Calculated properties

When CsCuAlF₆ in No. 5 is calculated with HSE06 hybrid DFT, the largest local spin magnetic moment μ_spin is 0.848 Bohr magnetons.

When ZrMn2O6 in P-31m (at 5 GPa) is calculated with HSE06 hybrid DFT (remark: not the ground state), the largest local spin magnetic moment μ_spin is 2.688 Bohr magnetons.

When NiSnF₆ in No. 148 (-3% uniaxial strain along [0001]) is calculated with DD-r²SCANH, the largest local spin magnetic moment μ_spin is 1.859 Bohr magnetons.

When Ag2MnSnSe4 in I-42m (on the lattice of Ag2CdSnSe4) is calculated with HISS, the largest local spin magnetic moment μ_spin is 4.639 Bohr magnetons.

We ran r2SCAN meta-GGA on Pb₂Fe₂OS₂F₂ in No. 139 (on the lattice of Ba2Fe2OS2F2) and found that its largest local spin magnetic moment μ_spin is 3.464 Bohr magnetons.

We ran PBEsol+SOC on CuV2O6 in P-1 (+1% uniaxial strain along [001]) and found that its largest local spin magnetic moment μ_spin is 0.563 Bohr magnetons and its magnitude of the largest atomic orbital magnetic moment is 0.060 Bohr magnetons. Experimentally, CuV2O6 (P-1) has an ordered moment of 0.72 μB (for Cu, assuming one of two possible magnetic structures, extrapolated to 0 K, by neutron diffraction, on a powder).

We ran HSE06 hybrid DFT on IrCoNi₂Si₂ in No. 99 and found that its largest local spin magnetic moment μ_spin is 1.764 Bohr magnetons.

We ran MS1 on elpasolite K₂NaCuF₆ and found that its largest local spin magnetic moment μ_spin is 1.189 Bohr magnetons.

When AgFeI4 in I-4 is calculated with rev-vdW-DF2 (remark: not the ground state), the largest local spin magnetic moment μ_spin is 3.491 Bohr magnetons.

When Ti₃WAu₂ in No. 123 is calculated with DFT (PBEsol) (remark: doubtful), the largest local spin magnetic moment μ_spin is 0.627 Bohr magnetons.

We ran PBEsol+SOC on Na₂MnSnI₆ in No. 146 and found that its largest local spin magnetic moment μ_spin is 4.347 Bohr magnetons and its magnitude of the largest atomic orbital magnetic moment is 0.028 Bohr magnetons.

We ran N12-SX on GeMoTe₃ in No. 148 and found that its largest local spin magnetic moment μ_spin is 2.433 Bohr magnetons.

We ran PBEsol+SOC on Ba₂LaRuO₆ in No. 2 (at 16 GPa) (remark: not the ground state) and found that its largest local spin magnetic moment μ_spin is 1.869 Bohr magnetons and its magnitude of the largest atomic orbital magnetic moment is 0.033 Bohr magnetons. Measurements on Ba2LaRuO6 (P-1) at ambient pressure find an ordered moment of 1.96 μB (powder, for Ru, neutron diffraction).

When K₂CoF₂Br₂ in No. 12 (+2% biaxial strain in the (001) plane) is calculated with optB88-vdW, the largest local spin magnetic moment μ_spin is 2.560 Bohr magnetons.

When RbOsF₆ in No. 148 (on the lattice of KOsF6) is calculated with MS0, the largest local spin magnetic moment μ_spin is 2.258 Bohr magnetons.

We ran r2SCAN meta-GGA on MgVO₃ in No. 63 and found that its largest local spin magnetic moment μ_spin is 0.789 Bohr magnetons.

We ran HSEsol on Cd5Mn3Se4Te4 in R3m (on the lattice of Cd5Zn3Se4Te4) and found that its largest local spin magnetic moment μ_spin is 4.584 Bohr magnetons.

When Sr2LaRuO6 in P-1 is calculated with mBJ (remark: not the ground state), the largest local spin magnetic moment μ_spin is 2.152 Bohr magnetons.

We ran HISS on CuNiGe3O8 in Cm and found that its largest local spin magnetic moment μ_spin is 1.761 Bohr magnetons.

We ran HSE06 hybrid DFT on La₂Cr₂O₃Te₂ in No. 139 (remark: not the ground state) and found that its largest local spin magnetic moment μ_spin is 3.324 Bohr magnetons.

We ran AM05 on MnCr₂Se₄ in No. 2 and found that its largest local spin magnetic moment μ_spin is 3.794 Bohr magnetons.

We ran r2SCAN meta-GGA on CoV₂O₆ in No. 12 and found that its largest local spin magnetic moment μ_spin is 2.568 Bohr magnetons. Experiment gives it an ordered moment of 4.77 μB (for Co, 4 K, neutron powder diffraction).

We ran r2SCAN meta-GGA on BeMn3Te4 in P3m1 (remark: not the ground state) and found that its largest local spin magnetic moment μ_spin is 4.609 Bohr magnetons.

We ran DFT (PBEsol) on La₂CrMoO₈ in No. 5 (+1% uniaxial strain along [001]) and found that its largest local spin magnetic moment μ_spin is 1.413 Bohr magnetons, its ΔE vs. the undeformed cell is 0.172 meV per atom and its uniaxial stress (+ tensile, − compressive) is 0.327 GPa.

We ran optB88-vdW+U on hexagonal Gd₂O₃ (-3.6% biaxial strain in the (10-10) plane) and found that its largest local spin magnetic moment μ_spin is 6.836 Bohr magnetons.

When RuAg₃ in No. 187 is calculated with HSE06 hybrid DFT (remark: doubtful), the largest local spin magnetic moment μ_spin is 1.450 Bohr magnetons.

We ran HSE06 hybrid DFT on Ru₂NiPtO₈ in No. 71 (on the lattice of Ru2PdPtO8) and found that its largest local spin magnetic moment μ_spin is 1.723 Bohr magnetons.

When MgV₂O₅ in No. 63 is calculated with HISS, the largest local spin magnetic moment μ_spin is 0.792 Bohr magnetons.

We ran r²SCAN+D3(BJ) on InGaAlVAs₄ in No. 6 (+2.4% uniaxial strain along [100], other dimensions held) and found that its largest local spin magnetic moment μ_spin is 1.932 Bohr magnetons, its ΔE vs. the undeformed cell is 4.827 meV per atom and its uniaxial stress (+ tensile, − compressive) is 2.653 GPa.

We ran HSE06 hybrid DFT on Cu₂CrAlO₄ in No. 12 and found that its largest local spin magnetic moment μ_spin is 2.834 Bohr magnetons.

We ran BEEF-vdW on Fe₃GaSn₂ in No. 191 and found that its largest local spin magnetic moment μ_spin is 2.070 Bohr magnetons.

When Cs2KMoBrF5 in I4mm (-1.5% biaxial strain in the (001) plane) is calculated with r2SCAN meta-GGA, the largest local spin magnetic moment μ_spin is 1.960 Bohr magnetons, the ΔE vs. the undeformed cell is 1.651 meV per atom and the mean biaxial stress (tension positive) is -0.724 GPa.